Simulation summary

MnCoCuAl [P4mm]
functional: GGA-PBE
remark: not the ground state
magnetic moment: 1.13 μB/atom

hexagonal CeCuSn [P63/mmc, #194]
functional: r²SCAN
magnetic moment: 0.35 μB/atom
expt.: saturation moment per atom = 0.3333 μB (in a saturating field, 5 K, VSM magnetisation at 80 kOe)

FeW [P4/nmm], 2 + 2 superlattice
functional: GGA-PBEsol
remark: not the ground state
magnetic moment: 0.80 μB/atom

tetragonal Mn6AgZnC2 [P4/mmm, #123]
functional: HSE03
magnetic moment: 2.08 μB/atom

tetragonal Mn2NiCuBiSb [P-4m2, #115], 2 + 2 superlattice
functional: GGA-PBE
magnetic moment: 1.46 μB/atom

HfCrCN [P3m1]
functional: r²SCAN
remark: not the ground state
magnetic moment: 0.60 μB/atom

MnFeCo [I4mm]
functional: rVV10
remark: doubtful: the cells may be in different spin or electronic states, so their differences needn't come from the stated change
magnetic moment: 0.34 μB/atom

orthorhombic FeB [Pnma, #62]
functional: GGA-PBEsol
magnetic moment: 0.56 μB/atom
expt.: saturation moment per atom = 0.56 μB (FeB type, bulk magnetic measurements)

hexagonal FeNiSeTe [P-6m2, #187], 2 + 2 superlattice
functional: RPBE
magnetic moment: 0.61 μB/atom

hexagonal Co6AgIr [P-6m2, #187], 1 + 1 superlattice
functional: r²SCAN
magnetic moment: 1.49 μB/atom

orthorhombic Fe2NiB3 [Cmcm, #63]
functional: GGA-PBE
magnetic moment: 0.23 μB/atom

tetragonal FePt2Cu [P4/mmm, #123]
functional: RPBE
remark: not the ground state
magnetic moment: 1.01 μB/atom

MnFeCo2Pt2Ni2 [Pmmm], 2 + 2 superlattice
functional: BLYP
magnetic moment: 1.48 μB/atom

Co2Pt3PdNi2 [Pmm2]
functional: r²SCAN
magnetic moment: 0.94 μB/atom

orthorhombic Fe4CoNiPt2 [Pmmm, #47], 2 + 2 superlattice
functional: GGA-PBEsol
remark: doubtful
magnetic moment: 1.70 μB/atom

NiClBr, sheet, two layers, parallel, Cl over Ni
functional: PBE+D3(BJ)
remark: doubtful
magnetic moment: 0.00 μB/atom

trigonal CdNiO2 [P3m1, #156]
functional: GGA-PBE
magnetic moment: 0.50 μB/atom

tetragonal TiWCo4Al2 [P4/mmm, #123], 1 + 1 superlattice
functional: GGA-PBE
magnetic moment: 0.48 μB/atom

CoPdNi2 [P2/m]
functional: GGA-PBE
magnetic moment: 0.87 μB/atom

IrNiCu2 [P3m1]
functional: LDA
magnetic moment: 0.00 μB/atom

Cu2MnIn [Fm-3m]
functional: revPBE
magnetic moment: 0.92 μB/atom
expt.: saturation moment per atom = 1.01 μB (L2_1 (Heusler), per Mn atom, from saturation magnetisation at 0 K, magnetic measurements)

monoclinic MnCoAs4 [P2/m, #10]
functional: SCAN
magnetic moment: 0.33 μB/atom

RuPtIr2Co2 [Pm], 1 + 1 superlattice
functional: r²SCAN
magnetic moment: 0.71 μB/atom

Bi2FeRuO6 [R3], 1 + 1 superlattice
functional: GGA-PBEsol
magnetic moment: 0.39 μB/atom